Simulation summary

crystal & symmetry & system & theory & theoretical band gap [eV] & observed \\
\hline
In$_{3}$Al$_{2}$GaSe$_{6}$ & - & atomically thin sheet & DFT-LDA & 1.63 & - \\
monoclinic Ga$_{4}$O$_{3}$ & P2$_{1}$/m & - & PBE+D3(BJ) & 0.00 & - \\
orthorhombic MgSiSb$_{2}$ & Pna2$_{1}$ & - & DFT (r2SCAN) & 1.00 & - \\
tetragonal ordered In$_{0.75}$Al$_{0.25}$P & I-42m & fixed In$_{3}$AlSe$_{4}$ cell & DFT-LDA & 0.00 & In0.75Al0.25P (alloy, P63mc): band gap = 2.05 eV (nanostructure, 300 K, cathodoluminescence) \\
trigonal Mg$_{2}$GeO$_{4}$ & P-3m1 & - & DFT-LDA & 3.21 & Mg2GeO4 (spinel, Fd-3m): optical gap = 5.1 eV (film, spectroscopic ellipsometry) \\
orthorhombic Ta$_{2}$Nb$_{3}$C$_{2}$N$_{3}$ & Amm2 & - & DFT (PBEsol) & 0.00 & - \\
Ag3Sb3Bi2 & Pm & at 1.5 GPa & DFT-LDA & 0.00 & - \\
Gd3AlC & Pm-3m & - & revPBE & 0.00 & - \\
orthorhombic Ti$_{2}$CrN$_{3}$ & Immm & +3% shear, axes [100] and [010] & DFT (PBE) & 0.00 & - \\
orthorhombic Ag$_{3}$Sb & Pmmn & - & AM05 & 0.00 & Ag3Sb (phase not stated): band gap = 0 eV (metallic, no gap) \\
rosiaite-type SrSb$_{2}$O$_{6}$ & - & - & HSE06@PBE & 4.70 & band gap = 5.0 eV (powder, optical) \\
trigonal Au$_{5}$Pd$_{3}$Sn$_{8}$ & P-3m1 & fixed Au$_{5}$Cu$_{3}$Sn$_{8}$ cell & DFT (r2SCAN) & 0.00 & - \\